DFT results

* pyrargyrite (silver orthothioantimonite), at 1 GPa: PW91 CBM effective mass 0.42 m_0
* orthorhombic Fe$_{2}$PtNi$_{5}$ in Cmmm, No. 65: MACE-MPA-0 (machine-learned potential) isotropic shear modulus μ (Hill approximation) 99.46 GPa, E$_{VRH}$ 258.6 GPa
* La$_{2}$GeBr$_{2}$, isolated sheet: HSE06@PBE electron affinity (EA) 4.01 eV
* trigonal GaNbC$_{2}$ in P3m1, No. 156: rSCAN (remark: doubtful: it includes the strain energy of another functional's geometry) E$_{f}$ 0.28 eV per atom
* GeZr3O8 in Pmmm: MACE-MPA-0 (machine-learned potential) mean atomic volume 10.9 A^3/atom; vs experiment: GeZr3O8 (I-42m): volume 10.91 Å³/atom (diffraction)
* TaTi3Si4 in Pmmm, +2.4% biaxial strain in the (100) plane: LDA mean atomic volume 14.6 A^3/atom
* tetragonal LaOBiS$_{2}$ in P4/nmm, No. 129: LDA computed electronic band gap 0.80 eV; vs experiment: optical gap 1.0 eV (from a Tauc plot that assumes a direct transition, at an unstated temperature, by diffuse reflectance, on a powder)
* Cu3Au-type PtCu$_{3}$, at the lattice parameters of PtNi$_{3}$: LDA (remark: doubtful) average Fermi velocity 5.107 10⁵ m/s
* body-centered tetragonal zinc(II) oxide: PBE+D3(BJ) E$_{f}$ -1.41 eV per atom; vs experiment: ZnO (wurtzite, P63mc): formation enthalpy -83.2 kcal/mol
* rhombohedral ordered Mg$_{0.5}$Zn$_{0.5}$O in R$\bar{3}$m, No. 166, -1.2% uniaxial strain parallel to [0001]: MACE-MPA-0 (machine-learned potential) energy relative to the unstrained structure 1.143 meV/atom, uniaxial tensile stress (negative in compression) -3.069 GPa
* cubic VNiP in F$\bar{4}$3m, No. 216, shear strain of +2.4% between the [001] and [110] directions: PBE magnetic moment 0.59 μ_B/atom
* trigonal HfZrSnS$_{6}$ in P3m1, No. 156: r²SCAN+D3(BJ) CBM effective mass 0.60 m_0
* tetragonal CuGaSn in I4mm, No. 107: WC electronic density of states near the Fermi level (within about 0.2 eV) 0.396 states/eV per atom, average Fermi velocity 11.30 10⁵ m/s
* trigonal ordered WSe$_{1.75}$Te$_{0.25}$ in P3m1, No. 156, biaxial ε$_{∥}$ = -2.4%, (0001) plane: PBE+D3(BJ) (remark: without LO-TO splitting) maximum zone-center phonon frequency (no LO-TO splitting) 309 1/cm
* MnV in Pm-3m: r²SCAN (remark: without LO-TO splitting) maximum zone-center phonon frequency (no LO-TO splitting) 255 1/cm
* orthorhombic In$_{3}$As$_{2}$Sb in Imm2, No. 44: PBE a-axis lattice constant 4.485 Å, b-axis length 13.45 Å, c-axis lattice parameter 6.329 Å, calculated density 5.359 g/cm³, average nearest-neighbor distance ⟨d$_{NN}$⟩ 2.709 Å, shortest Sb–neighbor distance in the first coordination shell 2.832 Å